Benchmark for AgRuF7 (P21/c)

Volume: calculated: r²SCAN 14.35 Å³/atom; r²SCAN+rVV10 13.57 Å³/atom | lab: 14.41 Å³/atom (diffraction)